Computed values

Formula & Space group & System & Functional & Remark & Net magnetic moment [μB per atom] & expt. \\
\hline
CuC4N2H4Cl2 & C2/m & - & r2SCANh & - & 0.1 & - \\
Cr7Ir & I4/mmm & - & mBEEF & doubtful & 0.4 & - \\
ordered MnIn₀.₅Al₀.₅ & P4/mmm & - & WC & - & 1.2 & - \\
Ni8SnGe & C2/m & on the lattice of Pd8SnGe & HSE03 & - & 0.7 & - \\
vanadium(IV) selenide (VSe₂) & R3m & pressurized to 2 GPa & MGGAC & - & 0.3 & - \\
cubic double perovskite WMnSr₂O₆ & - & - & r²SCAN & - & 0.5 & - \\
Mn₄TiSc & F4̄3m & under biaxial strain of -3% in the (111) plane & r²SCAN & doubtful & 0.6 & - \\
Sn₂TiMg₅ & C222 & - & LDA & - & 0.1 & - \\
Ni₇Mn & Fm3̄m & - & vdW-DF-cx+SOC & - & 1.0 & - \\
ZnMn₃S₂Te₂ & Pm & +1.2% shear deformation between [001] and [010] & PBEsol & - & 0.0 & - \\
FeNi4 & Immm & - & LDA & - & 1.0 & Fe0.2Ni0.8 (alloy, Fm-3m): saturation moment per atom 1.06 μB (magnetization below 5 K) \\
GaInTiY & F4̄3m & using the YScInGa cell parameters & r²SCAN & - & 0.5 & - \\
Heusler GaMnCo₂ & Fm3̄m & - & rMS-RPBEl & - & 1.0 & saturation moment per atom 1 μB (cubic Heusler) \\
CaMn2Sb2 & P21/m & on the lattice of CaMn2Bi2 & PBEsol & - & 1.4 & - \\
InRh₂Fe & P4/mmm & uniaxial strain ε = -4.5% along [100] & PBEsol & - & 1.1 & - \\
BaNiZnBr6 & P312 & - & HSE06 & - & 0.2 & - \\